formula	symmetry	system	method	calculated bandgap energy [eV]	observed
FeS (iron(II) sulfide)	Pnma	-	DFT (PBE)	0.00	FeS (hexagonal troilite, P-62c): band gap 0.04 eV
Sn2GeSe6	P-31m	ultrathin sheet, 1 layer	LDA (VWN)	0.41	-
W5Mo2	Fmmm	(100) face, 6.4 Å film	DFT (PBE)	0.00	-
BiSbTe2Se	-	sheet	hybrid DFT (HSE06)	1.13	-